First-principles data

[DFT-PBE] Cs2BaCl4 (cesium barium chloride) [I-42d]: atomic volume = 36 A^3/atom
[DFT-r2SCAN] Ca2C3 (calcium carbide) [C2/m]: atomic volume = 15 A^3/atom
[DFT-r2SCAN] NaNb2O4 (sodium niobium oxide) [P-6m2]: atomic volume = 13 A^3/atom
[r2SCAN+rVV10] KPSe2S [Immm]: atomic volume = 28 A^3/atom
[r2SCANh] cubic double perovskite TaBiBa2O6: atomic volume = 16 A^3/atom
[DFT-r2SCAN] BaPdZnP2 (barium palladium zinc phosphide) [I-4m2]: atomic volume = 21 A^3/atom
[DFT-r2SCAN] MnO (manganese oxide) [P6_3/mmc]: atomic volume = 11 A^3/atom; vs measured: MnO (Fm-3m): volume 10.97 Å³/atom (diffraction)
[DFT-r2SCAN] Mn4SiSe2 [I4/mmm]: atomic volume = 21 A^3/atom
[DFT-PBE] La-Gd-Fe compound LaGd2Fe [Pnma]: atomic volume = 27 A^3/atom
[r2SCAN+rVV10] Cs2NiO2 (cesium nickel oxide) [Immm], no spin: atomic volume = 19 A^3/atom
[DFT-r2SCAN] ordered Ga0.5Al0.5SiO3 [P1]: atomic volume = 15 A^3/atom
[DFT-r2SCAN] Heusler LiAg2Sn [Fm-3m]: atomic volume = 18 A^3/atom; vs measured: volume 17.90 Å³/atom (293 K, diffraction)
[DFT-r2SCAN] LiMn5O8 (lithium manganese oxide) [I-4m2]: atomic volume = 10 A^3/atom
[r2SCAN+rVV10] RbCoAlAs2 [P42/mmc]: atomic volume = 23 A^3/atom
[DFT-r2SCAN] BaNiS2 (barium nickel sulfide) [Cmcm]: atomic volume = 23 A^3/atom; vs measured: BaNiS2 (P4/nmm): volume 21.82 Å³/atom (diffraction)
[DFT-PBE] Pt-Al compound Pt2Al [Fm-3m]: atomic volume = 16 A^3/atom